First-principles data

With PET-OMat-S (machine-learned potential), we obtain for Pb10SSeTe8 (space group C2/m, No. 12) a volume per atom of 34.1 Å³/atom.
With r2SCAN, we obtain for Ti2Ag3 (space group Cmcm) a volume per atom of 17.0 Å³/atom.
Calculations on CuIr3N (space group Pm-3m, No. 221) with HSE06 yield a volume per atom of 12.8 Å³/atom.
Calculations on ZrTiSi2 (space group Pmm2) with PBEsol yield a volume per atom of 15.8 Å³/atom.
Calculations on CF5NS2 (space group P-1, No. 2) (biaxially strained by +2% in the (100) plane) with rev-vdW-DF2 yield a volume per atom of 15.7 Å³/atom. When unstrained CF5NS2 (P-1) is measured, the volume is 15.72 Å³/atom (diffraction).
With PBEsol, we obtain for In4C3 (space group R-3m, No. 166) (under uniaxial strain of +1.5% in the [11-20] direction) a volume per atom of 16.8 Å³/atom.
With r2SCAN, we obtain for InCdAg3Au4 (space group P1, No. 1) a volume per atom of 18.1 Å³/atom.
Calculations on TaV2Si6 (space group C222) (+3% biaxial strain in the (001) plane) with PBEsol yield a volume per atom of 13.8 Å³/atom.